C33, by material and method

corundum-type V2O3 (R-3c): calculated: PBE0 355 GPa; r2SCAN 355 GPa; HSE06 355 GPa | measured: 332 GPa (trigonal, single crystal, 293 K, ultrasonic); 336 GPa (high-temperature metallic phase, 273 K)
zircon-type LuPO4 (I41/amd): calculated: PBE 360 GPa; PBE0 394 GPa; PBEsol 381.6 GPa | measured: 382 GPa (Brillouin scattering)
AlB2-type TiB2: calculated: PBE 451.4 GPa; PBEsol 474.5 GPa; LDA 495 GPa | measured: 454.5 GPa (single crystal, 300 K, rectangular parallelepiped resonance); 440 GPa (hexagonal, single crystal, 298 K); 432 GPa (single crystal, dynamic resonance)
pyrargyrite Ag3SbS3: calculated: r²SCAN+rVV10 37.8 GPa | measured: 35.6 GPa (pyrargyrite, single crystal)
hcp Gd (P63/mmc): calculated: PBE0 88.9 GPa; PBEsol 75.7 GPa; PBE 69.6 GPa | measured: 71.2 GPa (hexagonal, single crystal, 298 K); 71.91 GPa (hexagonal, single crystal, 298 K)
UPt3 (P63/mmc): calculated: r2SCAN 245 GPa | measured: 293 GPa (hexagonal, single crystal, 300 K, resonant ultrasound spectroscopy); 289.1 GPa (hexagonal, single crystal, 300 K, pulse echo)
pyrargyrite (Ag3SbS3): calculated: r2SCAN 31.1 GPa | measured: 35.6 GPa (pyrargyrite, single crystal)
BaFCl (P4/nmm): calculated: SevenNet-l3i5 (machine-learned potential) 51.71 GPa; LDA 77 GPa | measured: 65.6 GPa (sound velocities)